DFT results

Q: What does r²SCAN give for MgGaSi in P4/nmm?
A: The theoretical Eg is 0.00 eV.

Task: estimate the r²SCAN result for orthorhombic NaBaI3 in Pnma, #62.
Answer: theoretical Eg 4.57 eV

Q: What does DD-r2SCANH give for monoclinic lithium metavanadate in C2/m, #12?
A: The theoretical Eg is 4.89 eV.
In the lab, LiVO3 (C2/c) shows a band gap of 3.1 eV (powder, 295 K, diffuse reflectance).

Q: What does r²SCAN give for KAgO in I4/mmm?
A: The theoretical Eg is 1.90 eV.

Task: estimate the HSE result for monoclinic Ta3O6N in Cc, #9.
Answer: theoretical Eg 3.11 eV

Q: What does HSE give for orthorhombic CaAl2Se4 in Cccm, #66?
A: The theoretical Eg is 3.90 eV.

Q: What does HSE give for orthorhombic CaTiO3 in Pnma?
A: The theoretical Eg is 3.92 eV.
In experiments on it, the band gap is 3.24 eV (powder, diffuse reflectance).

Task: estimate the DD-r2SCANH with spin-orbit coupling result for tetragonal Cu4TiTe4 in I-42m, #121.
Answer: theoretical Eg 1.41 eV